ordered WSi$_{1.5}$Ge$_{0.5}$ (Amm2) was studied in r2SCAN, where its volume equals 14.1 Å³ per atom.
V$_4$Pd (Fmmm) was studied in MEAM (force field), where its volume equals 14.1 Å³ per atom.
FePdPt2Ni4 (P-4m2) (at 6 GPa) was studied in CHGNet 0.3.0 (machine-learned potential), where its volume equals 12.4 Å³ per atom.
C3H6N8O (P21/c) was studied in r²SCAN+rVV10, where its volume equals 9.2 Å³ per atom. Experiment gives C3H6N8O (P21/c) a volume of 9.62 Å³/atom (116 K, diffraction).
PtPd4Zn5 (P4/mmm) was studied in r2SCAN, where its volume equals 14.0 Å³ per atom.
Pd$_{12}$AuPb$_3$ (P4/mmm) was studied in r2SCAN, where its volume equals 16.6 Å³ per atom.
Within r2SCAN, HfSiCSn (Pmm2) is found to have a volume of 18.8 Å³ per atom.
Within PET-OMAD-S (machine-learned potential), LuPd3Au (P1) (P1 order with 39% unlike pairs) is found to have a volume of 16.7 Å³ per atom.
Pt$_3$PdCo$_4$ (P4mm) (spin-restricted) was studied in LDA, where its volume equals 12.2 Å³ per atom.
Zn2GaIn (Pmma) was studied in PBEsol, where its volume equals 18.0 Å³ per atom.
Al$_2$NP (R3m) (at 8 GPa) was studied in r2SCAN, where its volume equals 14.1 Å³ per atom.
Within r²SCAN+D3(BJ), 1T-ZrTe2 (P-3m1) (-1.6% uniaxial strain along [1-100]) is found to have a volume of 30.4 Å³ per atom.
Within PET-MAD-S 1.6 (machine-learned potential), ZrMoCN (R3m) is found to have a volume of 11.3 Å³ per atom.
Ca$_8$Cu (Fm$\bar{3}$m) was studied in PET-OMat-S (machine-learned potential), where its volume equals 39.3 Å³ per atom.
Au$_2$Al$_2$C$_3$ (R3m) was studied in PBEsol, where its volume equals 13.2 Å³ per atom.
C$_{13}$H$_9$BrN$_2$O$_2$S (P2$_1$/c) was studied in r²SCAN+D3(BJ)-ATM, where its volume equals 10.9 Å³ per atom. In experiments on it, the volume is 11.37 Å³/atom (294 K, diffraction).
Within HSE06, ordered Mg$_{0.5}$Cd$_{0.5}$BeTe$_2$ (P3m1) is found to have a volume of 28.1 Å³ per atom.
Within r²SCAN+rVV10, OsS$_2$Br$_{12}$ (C2/m) (at 1.5 GPa) is found to have a volume of 28.3 Å³ per atom.
Within r²SCAN+rVV10, ordered BiGaTe$_{1.5}$S$_{1.5}$ (Pm) is found to have a volume of 26.9 Å³ per atom.
Sr3As2 (P-3m1) was studied in PET-OMat-S (machine-learned potential) (remark: doubtful: it relaxed to a cell whose proportions differ from the given one's by over 8%), where its volume equals 34.3 Å³ per atom.
TiW$_6$Al (P4/mmm) was studied in PBEsol, where its volume equals 15.5 Å³ per atom.
YZnSn (P6$_3$/mmc) (-0.5% (0001) biaxial strain) was studied in PBEsol, where its volume equals 21.6 Å³ per atom.
Within PBEsol, Sr$_3$Sb$_2$O$_8$ (R$\bar{3}$m) (-1% (0001) biaxial strain) is found to have a volume of 15.5 Å³ per atom.
Ta4Re3 (I4/mmm) was studied in PET-OMat-S (machine-learned potential), where its volume equals 16.7 Å³ per atom.